Calculated properties

Q: What does DFT (r2SCAN) give for Mo2S3Te in P3m1 (remark: doubtful: it includes the strain energy of another functional's geometry)?
A: The formation energy is -0.74 eV per atom.

Task: estimate the B3LYP result for GaBP<sub>2</sub> in P-4m2 (-3% biaxial strain parallel to (001)).
Answer: calculated direct gap E<sub>g</sub>,dir 2.176 eV

Q: What does DFT-PBE give for Ge<sub>3</sub>Si<sub>7</sub> in R3m (+1.5% biaxial strain parallel to (0001))?
A: The a is 3.979 Å, the lattice constant c is 47.74 Å, the density is 3.154 g/cc, the average nearest-neighbour interatomic distance is 2.400 Å, the min. Si–1NN distance is 2.366 Å and the longest Si bond length in the first coordination shell is 2.434 Å.

Task: estimate the DFT-PBEsol result for V<sub>2</sub>CdZnO<sub>7</sub> in C2 (C2 site ordering, fraction of unlike pairs = 33%).
Answer: mean atomic volume 13.1 Å^3/atom

Q: What does DFT-PBE give for NbMoN<sub>2</sub> in P3m1?
A: The N(E<sub>F</sub>) is 0.606 states/eV per atom and the avg. Fermi velocity v<sub>F</sub> is 3.289 10⁵ m/s.

Task: estimate the DFT-PBEsol result for Ga<sub>3</sub>Ti<sub>2</sub>Hf<sub>3</sub> in P6<sub>3</sub>/mcm (+1.6% biaxial strain in (0001), no Poisson relaxation).
Answer: magnetization M 0.07 μB per atom

Q: What does rev-vdW-DF2 give for Ga2AlB3P6 in P3m1?
A: The formation energy is 0.08 eV per atom.

Task: estimate the MACE-MPA-0 (machine-learned potential) result for NiReP in F-43m (remark: without LO-TO splitting).
Answer: highest-frequency Γ mode without LO–TO splitting 213 1/cm

Q: What does r2SCAN+rVV10 give for B20 NiSi in P213?
A: The mean density of states in a window of roughly ±0.2 eV centred on E<sub>F</sub> is 0.308 states/eV per atom.

Task: estimate the DFT-PBEsol result for SnMn<sub>2</sub>S<sub>4</sub> in Cmmm.
Answer: a 7.138 Å, length of lattice vector b 10.21 Å, lattice constant c 3.607 Å, density 4.508 g/cc, average nearest-neighbour interatomic distance 2.542 Å and min. S–1NN distance 2.537 Å
As measured, SnMn2S4 (Cmmm) has a = 7.407, b = 10.475, c = 3.667 Å (single crystal, single-crystal and powder X-ray diffraction, on the paper's own axes). As measured, SnMn2S4 (tetragonal) has a density of 4.15 g/cm³ (calculated from X-ray cell).

Task: estimate the DFT-PBE result for MgGeSb<sub>2</sub> in Pna2<sub>1</sub> (+0.5% biaxial strain parallel to (001)).
Answer: effective mass of electrons 0.04 mₑ

Q: What does DFT (r2SCAN) give for Hf3TaTi2N6 in C2/m?
A: The calculated E<sub>gap</sub> is 0.00 eV.